Calculated properties

[r2SCAN] CuGaI4 [I-4, No. 82]: volume = 37.9 Å³/atom [experiment: volume = 35.91 Å³/atom (diffraction)]
[r2SCAN] W2SiB [Cmcm]: volume = 12.2 Å³/atom
[r2SCAN] LuScO2Cl2 [P2/m]: volume = 17.9 Å³/atom
[r2SCAN] LaLuAl2O6 [R3, No. 146]: volume = 10.5 Å³/atom
[r2SCAN] Ca2OsH6 [Fm-3m, No. 225]: volume = 10.4 Å³/atom
[r2SCAN] Ra3Pd8 [P-4m2, No. 115]: volume = 23.2 Å³/atom
[r2SCAN] BaNiC2 [Amm2]: volume = 15.8 Å³/atom
[r2SCAN] TbTh2Al6 [P6/mmm, No. 191]: volume = 22.4 Å³/atom
[r2SCAN] MgGaF3 [Pm-3m]: volume = 12.7 Å³/atom
[r2SCAN] CsKMg2F6 [P-6m2, No. 187]: volume = 16.5 Å³/atom
[r2SCAN] CsLiF2 [C2/c]: volume = 17.7 Å³/atom [experiment: volume = 17.88 Å³/atom (diffraction)]
[r2SCAN] alpha-gallium mononitride: volume = 11.4 Å³/atom [experiment: volume = 11.52 Å³/atom (diffraction)]
[r2SCAN] Pd4Tl [I4/m]: volume = 16.2 Å³/atom
[r2SCAN] Ag3Bi5Br12 [R3, No. 146]: volume = 36.0 Å³/atom
[r2SCAN] PdPt [R-3m, No. 166], spin-restricted: volume = 15.1 Å³/atom
[r2SCAN] Rb5Tl2Pb2F11 [I4/mmm]: volume = 20.0 Å³/atom
[r2SCAN+rVV10] dipotassium tetraiodozincate [P2_1/m, No. 11]: volume = 39.9 Å³/atom
[r2SCAN] ThRhAs [P6_3/mmc, No. 194]: volume = 20.9 Å³/atom
[PBEsol] Ba5Pd4As4 [I-4m2, No. 119]: volume = 26.7 Å³/atom
[PBE] Ba2La2Ac2Rh11 [P-3m1, No. 164]: volume = 21.3 Å³/atom
[r2SCAN] LaNi4B [P6/mmm, No. 191]: volume = 12.9 Å³/atom [experiment: volume = 13.90 Å³/atom (diffraction)]
[HSE06+D3] Cu2ZnSiTe4 [I-42m, No. 121]: volume = 25.5 Å³/atom
[vdW-DF3-opt2] Ca2ZnBr6 [P-31m]: volume = 29.6 Å³/atom
[r2SCAN] Ca2P2Se6 [R-3]: volume = 28.2 Å³/atom [experiment: Ca2P2Se6 (P21/c): volume = 24.90 Å³/atom (diffraction)]